Simulation summary

Compound; Symmetry; System; Theory; Remark; Result; measured
rhombohedral ordered Mg₀.₅Zn₀.₅Te; R3m, No. 160; +1.5% biaxial strain in the (0001) plane; PBEsol on HSE06 bands+SOC; doubtful; "directionally averaged electron mobility at 300 K 615.9 cm²/Vs; average electron mobility in the strained plane at 300 K 675.8 cm²/Vs; μ_n (300 K, normal to strain plane) 496.1 cm²/Vs; 300 K hole mobility μ_p, avg. over crystal directions 67.92 cm²/Vs; average μ_h in the strain plane at 300 K 46.59 cm²/Vs; 300 K hole mobility in the direction normal to the strained plane 110.6 cm²/Vs"; -
trigonal AlSiCN; P3m1, No. 156; -2.4% uniaxial strain along [11-20]; PBEsol on HSE06 bands+SOC; -; "directionally averaged electron mobility at 300 K 542.0 cm²/Vs; electron mobility along the stress direction at 300 K 485.4 cm²/Vs; electron mobility μ_e at 300 K averaged over directions normal to the stress axis 570.3 cm²/Vs; 300 K hole mobility μ_p, avg. over crystal directions 146.2 cm²/Vs; hole mobility parallel to the applied stress at 300 K 328.4 cm²/Vs"; -
rhombohedral Y₃AlN₄; R3̄m, No. 166; -; PBEsol on HSE06 bands+SOC; -; "directionally averaged electron mobility at 300 K 442.9 cm²/Vs; ab-plane electron mobility μ_e at T = 300 K 452.0 cm²/Vs; c-axis electron mobility at 300 K 424.6 cm²/Vs; μ_h along c at 300 K 340.2 cm²/Vs"; -
rhombohedral BeZnSeTe; R3m, No. 160; +3% uniaxial strain along [1-100]; PBEsol on HSE06 bands+SOC; -; "directionally averaged electron mobility at 300 K 644.6 cm²/Vs; electron mobility along the stress direction at 300 K 661.8 cm²/Vs; electron mobility μ_e at 300 K averaged over directions normal to the stress axis 636.0 cm²/Vs; 300 K hole mobility μ_p, avg. over crystal directions 177.5 cm²/Vs; hole mobility parallel to the applied stress at 300 K 152.6 cm²/Vs; mean hole mobility transverse to the applied stress at 300 K 190.0 cm²/Vs"; -
cubic zinc telluride; F4̄3m, No. 216; +2.4% uniaxial strain along [001]; PBEsol on HSE06 bands+SOC; -; "directionally averaged electron mobility at 300 K 1217 cm²/Vs; electron mobility along the stress direction at 300 K 1214 cm²/Vs; electron mobility μ_e at 300 K averaged over directions normal to the stress axis 1219 cm²/Vs; 300 K hole mobility μ_p, avg. over crystal directions 180.7 cm²/Vs; hole mobility parallel to the applied stress at 300 K 140.7 cm²/Vs; mean hole mobility transverse to the applied stress at 300 K 200.7 cm²/Vs"; "unstrained ZnTe (F-43m): hole mobility = 100 cm²/(V s) (298 K); unstrained ZnTe (zincblende, F-43m): electron mobility = 330 cm²/(V s)"
rhombohedral ordered Ga₀.₅Al₀.₅P₀.₅As₀.₅; R3m, No. 160; -3% uniaxial strain along [0001]; PBEsol on HSE06 bands+SOC; -; "directionally averaged electron mobility at 300 K 1474 cm²/Vs; electron mobility along the stress direction at 300 K 712.1 cm²/Vs; electron mobility μ_e at 300 K averaged over directions normal to the stress axis 1856 cm²/Vs; 300 K hole mobility μ_p, avg. over crystal directions 392.7 cm²/Vs; hole mobility parallel to the applied stress at 300 K 820.2 cm²/Vs; mean hole mobility transverse to the applied stress at 300 K 179.0 cm²/Vs"; -
cubic ZrPdSn; F4̄3m, No. 216; -; PBEsol on HSE06 bands+SOC; -; "directionally averaged electron mobility at 300 K 238.6 cm²/Vs; 300 K hole mobility μ_p, avg. over crystal directions 121.3 cm²/Vs"; -
rhombohedral ordered Ga₀.₂₅Al₀.₇₅N; R3m, No. 160; -2% biaxial strain in the (0001) plane; PBEsol on HSE06 bands+SOC; -; "directionally averaged electron mobility at 300 K 492.7 cm²/Vs; average electron mobility in the strained plane at 300 K 462.8 cm²/Vs; μ_n (300 K, normal to strain plane) 552.6 cm²/Vs; 300 K hole mobility μ_p, avg. over crystal directions 30.47 cm²/Vs; average μ_h in the strain plane at 300 K 45.68 cm²/Vs; 300 K hole mobility in the direction normal to the strained plane 0.051 cm²/Vs"; Ga0.25Al0.75N (alloy, P63mc): electron mobility = 23.3 cm²/(V s) (film, 8.1e+18 carriers per cm³, n-type, Si-doped)
trigonal Li₂SrSe₂; P3̄m1, No. 164; -; PBEsol on HSE06 bands+SOC; -; "directionally averaged electron mobility at 300 K 21.25 cm²/Vs; ab-plane electron mobility μ_e at T = 300 K 28.94 cm²/Vs; c-axis electron mobility at 300 K 5.878 cm²/Vs"; -
GaAl2P3; P3m1; -2.4% uniaxial strain along [0001]; PBEsol on HSE06 bands+SOC; -; "directionally averaged electron mobility at 300 K 432.1 cm²/Vs; electron mobility along the stress direction at 300 K 324.8 cm²/Vs; electron mobility μ_e at 300 K averaged over directions normal to the stress axis 485.8 cm²/Vs; 300 K hole mobility μ_p, avg. over crystal directions 300.8 cm²/Vs"; -
zinc blende gallium(III) antimonide; F4̄3m, No. 216; -; PBEsol on HSE06 bands+SOC; -; "directionally averaged electron mobility at 300 K 48770 cm²/Vs; 300 K hole mobility μ_p, avg. over crystal directions 954.4 cm²/Vs"; electron mobility = 5000 cm²/(V s) (cubic, 300 K), hole mobility = 680 cm²/(V s) (zinc blende)
monoclinic ScAgS₂; C2, No. 5; -; PBEsol on HSE06 bands+SOC; -; "directionally averaged electron mobility at 300 K 39.95 cm²/Vs; 300 K hole mobility μ_p, avg. over crystal directions 55.13 cm²/Vs"; -
orthorhombic Sc₂SSe₂; Immm, No. 71; at 3 GPa; PBEsol on HSE06 bands+SOC; -; "directionally averaged electron mobility at 300 K 122.9 cm²/Vs; 300 K hole mobility μ_p, avg. over crystal directions 173.3 cm²/Vs"; -
rhombohedral ordered Mg₀.₅Cd₀.₅Se₀.₅Te₀.₅; R3m, No. 160; at 3 GPa; PBEsol on HSE06 bands+SOC; doubtful; "directionally averaged electron mobility at 300 K 470.5 cm²/Vs; ab-plane electron mobility μ_e at T = 300 K 458.3 cm²/Vs"; -
cubic InB₃N₄; P4̄3m, No. 215; +1% biaxial strain in the (111) plane; PBEsol on HSE06 bands+SOC; -; "directionally averaged electron mobility at 300 K 65.42 cm²/Vs; average electron mobility in the strained plane at 300 K 62.80 cm²/Vs; μ_n (300 K, normal to strain plane) 70.67 cm²/Vs"; -
tetragonal ordered CsMgP₀.₅As₀.₅; P4mm, No. 99; -; PBEsol on HSE06 bands+SOC; -; "directionally averaged electron mobility at 300 K 74.57 cm²/Vs; ab-plane electron mobility μ_e at T = 300 K 93.48 cm²/Vs; c-axis electron mobility at 300 K 36.74 cm²/Vs"; -
half-Heusler yttrium platinum antimonide; -; -; PBEsol on HSE06 bands+SOC; -; "directionally averaged electron mobility at 300 K 1598 cm²/Vs; electron mobility along the stress direction at 300 K 1598 cm²/Vs; electron mobility μ_e at 300 K averaged over directions normal to the stress axis 1598 cm²/Vs; 300 K hole mobility μ_p, avg. over crystal directions 1850 cm²/Vs; hole mobility parallel to the applied stress at 300 K 1850 cm²/Vs; mean hole mobility transverse to the applied stress at 300 K 1850 cm²/Vs"; hole mobility = 300 cm²/(V s) (350 K, Hall mobility, Hall effect)
rhombohedral ordered Sc₀.₅Al₀.₅N; R3̄m, No. 166; at 12 GPa; PBEsol on HSE06 bands+SOC; doubtful; "directionally averaged electron mobility at 300 K 675.0 cm²/Vs; c-axis electron mobility at 300 K 722.2 cm²/Vs"; -
trigonal ordered AlP₀.₅Sb₀.₅; P3m1, No. 156; +3% biaxial strain in the (0001) plane; PBEsol on HSE06 bands+SOC; -; "directionally averaged electron mobility at 300 K 1511 cm²/Vs; average electron mobility in the strained plane at 300 K 1612 cm²/Vs; μ_n (300 K, normal to strain plane) 1308 cm²/Vs; 300 K hole mobility μ_p, avg. over crystal directions 475.2 cm²/Vs; average μ_h in the strain plane at 300 K 642.9 cm²/Vs; 300 K hole mobility in the direction normal to the strained plane 139.7 cm²/Vs"; -
rhombohedral ordered Sc₀.₂₅In₀.₂₅Al₀.₅N; R3m, No. 160; +0.5% biaxial strain in the (0001) plane; PBEsol on HSE06 bands+SOC; -; "directionally averaged electron mobility at 300 K 140.8 cm²/Vs; average electron mobility in the strained plane at 300 K 156.2 cm²/Vs; μ_n (300 K, normal to strain plane) 109.8 cm²/Vs; 300 K hole mobility μ_p, avg. over crystal directions 92.73 cm²/Vs; average μ_h in the strain plane at 300 K 42.21 cm²/Vs; 300 K hole mobility in the direction normal to the strained plane 193.8 cm²/Vs"; -
Al3PSb2; P3m1; at 3 GPa; PBEsol on HSE06 bands+SOC; -; "directionally averaged electron mobility at 300 K 704.3 cm²/Vs; ab-plane electron mobility μ_e at T = 300 K 820.5 cm²/Vs; c-axis electron mobility at 300 K 472.1 cm²/Vs; 300 K hole mobility μ_p, avg. over crystal directions 803.9 cm²/Vs; basal-plane hole mobility at 300 K 1112 cm²/Vs; μ_h along c at 300 K 188.4 cm²/Vs"; -
trigonal SnPtS₄; P3̄m1, No. 164; at 1 GPa; PBEsol on HSE06 bands+SOC; -; "directionally averaged electron mobility at 300 K 142.9 cm²/Vs; ab-plane electron mobility μ_e at T = 300 K 152.4 cm²/Vs; c-axis electron mobility at 300 K 123.8 cm²/Vs"; -
cubic barium monotelluride; Pm3̄m, No. 221; -1.5% biaxial strain in the (001) plane; PBEsol on HSE06 bands+SOC; -; "directionally averaged electron mobility at 300 K 61.70 cm²/Vs; average electron mobility in the strained plane at 300 K 51.83 cm²/Vs; μ_n (300 K, normal to strain plane) 81.43 cm²/Vs; 300 K hole mobility μ_p, avg. over crystal directions 64.38 cm²/Vs; average μ_h in the strain plane at 300 K 77.94 cm²/Vs; 300 K hole mobility in the direction normal to the strained plane 37.25 cm²/Vs"; -
orthorhombic K₂PtSe₂; Immm, No. 71; -; PBEsol on HSE06 bands+SOC; -; directionally averaged electron mobility at 300 K 19.33 cm²/Vs; -
zinc blende aluminium arsenide; -; +1% biaxial strain in the (111) plane; PBEsol on HSE06 bands+SOC; -; "directionally averaged electron mobility at 300 K 434.8 cm²/Vs; average electron mobility in the strained plane at 300 K 456.6 cm²/Vs; μ_n (300 K, normal to strain plane) 391.3 cm²/Vs; 300 K hole mobility μ_p, avg. over crystal directions 285.3 cm²/Vs; average μ_h in the strain plane at 300 K 142.8 cm²/Vs; 300 K hole mobility in the direction normal to the strained plane 570.2 cm²/Vs"; "unstrained AlAs (cubic, F-43m): electron mobility = 180 cm²/(V s) (300 K); unstrained AlAs (zincblende, F-43m): hole mobility = 105 cm²/(V s)"
rhombohedral GaBAs₂; R3m, No. 160; +0.5% biaxial strain in the (10-10) plane; PBEsol on HSE06 bands+SOC; doubtful: the result may have an error that comes from the set-up or the analysis; "directionally averaged electron mobility at 300 K 263.1 cm²/Vs; average electron mobility in the strained plane at 300 K 289.1 cm²/Vs; μ_n (300 K, normal to strain plane) 211.2 cm²/Vs; 300 K hole mobility μ_p, avg. over crystal directions 824.7 cm²/Vs; average μ_h in the strain plane at 300 K 605.6 cm²/Vs; 300 K hole mobility in the direction normal to the strained plane 1263 cm²/Vs"; -
chalcopyrite ZnSnP2; I-42d; -; PBEsol on HSE06 bands+SOC; -; "directionally averaged electron mobility at 300 K 3967 cm²/Vs; ab-plane electron mobility μ_e at T = 300 K 4075 cm²/Vs; c-axis electron mobility at 300 K 3751 cm²/Vs; 300 K hole mobility μ_p, avg. over crystal directions 248.2 cm²/Vs; basal-plane hole mobility at 300 K 252.1 cm²/Vs; μ_h along c at 300 K 240.5 cm²/Vs"; hole mobility = 55 cm²/(V s) (chalcopyrite), hole mobility = 55 cm²/(V s) (295 K)
rhombohedral ordered Mg₀.₇₅Zn₀.₂₅O; R3̄m, No. 166; -1.5% uniaxial strain along [0001]; PBEsol on HSE06 bands+SOC; -; "directionally averaged electron mobility at 300 K 198.6 cm²/Vs; electron mobility along the stress direction at 300 K 203.0 cm²/Vs; electron mobility μ_e at 300 K averaged over directions normal to the stress axis 196.4 cm²/Vs"; -
rock salt strontium sulphide; Fm3̄m, No. 225; -; PBEsol on HSE06 bands+SOC; -; "directionally averaged electron mobility at 300 K 51.68 cm²/Vs; electron mobility along the stress direction at 300 K 51.68 cm²/Vs; electron mobility μ_e at 300 K averaged over directions normal to the stress axis 51.68 cm²/Vs"; -
tetragonal aluminium monoxycarbide; P4̄m2, No. 115; +3% biaxial strain in the (001) plane; PBEsol on HSE06 bands+SOC; -; "directionally averaged electron mobility at 300 K 499.1 cm²/Vs; average electron mobility in the strained plane at 300 K 287.9 cm²/Vs; μ_n (300 K, normal to strain plane) 921.4 cm²/Vs; 300 K hole mobility μ_p, avg. over crystal directions 67.18 cm²/Vs; average μ_h in the strain plane at 300 K 92.59 cm²/Vs; 300 K hole mobility in the direction normal to the strained plane 16.34 cm²/Vs"; -
tetragonal InBN₂; P4̄m2, No. 115; -1.5% uniaxial strain along [001]; PBEsol on HSE06 bands+SOC; -; "directionally averaged electron mobility at 300 K 652.0 cm²/Vs; electron mobility along the stress direction at 300 K 592.6 cm²/Vs; electron mobility μ_e at 300 K averaged over directions normal to the stress axis 681.7 cm²/Vs; 300 K hole mobility μ_p, avg. over crystal directions 84.58 cm²/Vs; hole mobility parallel to the applied stress at 300 K 78.58 cm²/Vs; mean hole mobility transverse to the applied stress at 300 K 87.58 cm²/Vs"; -
tetragonal B₃N₂P; I4̄m2, No. 119; -; PBEsol on HSE06 bands+SOC; -; "directionally averaged electron mobility at 300 K 487.6 cm²/Vs; ab-plane electron mobility μ_e at T = 300 K 447.7 cm²/Vs; c-axis electron mobility at 300 K 567.2 cm²/Vs; 300 K hole mobility μ_p, avg. over crystal directions 167.7 cm²/Vs; basal-plane hole mobility at 300 K 207.9 cm²/Vs; μ_h along c at 300 K 87.30 cm²/Vs"; -